## ScRhPt2 (P4/mmm)
MS-B86bl results
theoretical band gap: 0.0 eV

## rhombohedral ordered W₀.₅Mo₀.₅O₂ (R3m, #160)
HSE06 hybrid DFT results
theoretical band gap: 0.9 eV

## orthorhombic zinc germanate (Imma, #74), on the lattice of Zn2SiO4
r2SCAN meta-GGA results
theoretical band gap: 1.9 eV
experiment: unstrained Zn2GeO4 (R-3): band gap 4.9 eV (300 K)

## tetragonal AuCCrSc₂ (P4/mmm, #123), at 4 GPa
PBEsol+DMFT results
theoretical band gap: 0.0 eV

## Pt3Se4Te2 (P3m1), at 0.5 GPa
HSE06+D3(BJ) results
theoretical band gap: 0.0 eV

## tetragonal ordered Ba₂.₅Ca₀.₅GaO (I4/mmm, #139)
GGA-PBEsol results
theoretical band gap: 0.0 eV

## cubic AgPdTi₂ (Fm3̄m, #225)
r²SCAN+rVV10 results
theoretical band gap: 0.0 eV

## Ti4ZnSiC2 (P-6m2)
rSCAN results
theoretical band gap: 0.0 eV

## tetragonal calcium thioaluminate (P4̄2m, #111)
r2SCAN meta-GGA results
theoretical band gap: 3.1 eV
experiment: CaAl2S4 (Fddd): band gap 4.63 eV (single crystal, 300 K, optical energy gap)

## LuSc3GaN5 (R3m)
DFT-LDA results
theoretical band gap: 0.2 eV

## tetragonal tin dioxide (I4̄, #82)
rev-vdW-DF2 results
theoretical band gap: 2.4 eV
experiment: SnO2 (phase not stated): band gap 3.6 eV (macroscopic bulk)

## Ga2O3 (Pbcn), +1% uniaxial strain along [001]
DD-r²SCANH results
theoretical band gap: 5.4 eV
experiment: Ga2O3 (phase not stated): band gap 4.8 eV (native surface oxide on Ga)

## PbZnTe2 (P3m1)
HSE06 hybrid DFT results
theoretical band gap: 0.8 eV

## monoclinic ordered Mg₀.₅Cd₀.₅SnSb₀.₅As₁.₅ (Cm, #8)
MS1 results
theoretical band gap: 0.0 eV

## Hf4Al (I4/m)
HISS results
theoretical band gap: 0.0 eV

## Sc4Mo4Sn3Ge (I4mm)
HSE12s+SOC results
theoretical band gap: 0.0 eV

## tetragonal AuCdNi₂ (P4/mmm, #123)
PBEsol+DMFT results
theoretical band gap: 0.0 eV

## monoclinic Co₅Ir₃Nb₄ (P2/m, #10)
HSE06 hybrid DFT results
theoretical band gap: 0.0 eV

## InGa5P5Sb (P3m1)
HSE06 hybrid DFT results
theoretical band gap: 0.5 eV

## tetragonal AlLuOY₂ (P4/mmm, #123), at 5 GPa
HSE06 hybrid DFT results
theoretical band gap: 0.0 eV

## Ir2AuZn3 (Cmmm)
GGA-PBEsol results
theoretical band gap: 0.0 eV

## BaSrCaMoO6 (F-43m)
HSE06 hybrid DFT results
theoretical band gap: 3.5 eV

## orthorhombic AlHf₅ (Cmmm, #65)
rev-vdW-DF2 results
theoretical band gap: 0.0 eV

## orthorhombic BGaNP (Pmc2₁, #26), -3.6% uniaxial strain along [100]
HSEsol results
theoretical band gap: 1.1 eV